Calculated properties

Compound & Space group & Case & Method & Remark & Result & observed \\
\hline
In$_{2}$BiSe & R$\bar{3}$m & - & MACE-MPA-0 (machine-learned potential) & - & elastic tensor component C$_{44}$ 23.54 GPa; Voigt-Reuss-Hill Poisson ratio ν$_{VRH}$ 0.379; longitudinal sound velocity v$_{l}$ (polycrystalline) 2.624 km s⁻¹; transverse sound velocity v$_{t}$ of the polycrystalline aggregate 1.158 km s⁻¹; Debye temperature (elastic) 127.4 K & - \\
AlB$_{5}$N$_{6}$ & P3m1 & -3.6% biaxial strain in the (10-10) plane & vdW-DF-C09 & - & calculated E$_{g}$ (direct) 4.761 eV & - \\
beta-InSe & P6$_{3}$/mmc & - & rev-vdW-DF2 & without LO-TO splitting & top zone-centre optical mode 219 cm^-1 & highest zone-centre phonon = 226.7 cm⁻¹ (single crystal, Raman) \\
C$_{6}$H$_{8}$O$_{4}$ & P1 & +2.4% biaxial strain in the (010) plane & vdW-DF-cx & - & calculated energy band gap 3.27 eV & - \\
corundum-type V2O3 & R-3c & +2% uniaxial strain along [11-20] & hybrid DFT (HSE06) & doubtful & calculated energy band gap 0.71 eV & unstrained V2O3 (phase not stated): band gap = 0.6 eV (approximate, insulating phase below about 150 K) \\
Ba$_{4}$Zn$_{2}$N$_{2}$AsP & Pm & - & DFT (r2SCAN) & - & formation enthalpy -0.94 eV atom⁻¹ & - \\
Sc$_{3}$Ni & Cmcm & -4.5% biaxial strain in the (001) plane, other dimensions held & DFT (r2SCAN) & - & mean nearest-neighbor separation 2.547 Å; shortest Sc nearest-neighbour distance 2.528 Å; d$_{max}$ from Sc to its first coordination shell 2.567 Å & - \\
UAs$_{2}$ & Pnma & - & HSE12s & - & D(E) averaged from about 0.4 eV below to about 0.4 eV above E$_{F}$ 0.111 states/eV per atom; spin polarization near the Fermi level 23.47 %; largest single-site spin moment (m$_{max}$) 1.911 μB & UAs2 (P4/nmm): ordered moment = 1.6 μB (for U, 4.2 K) \\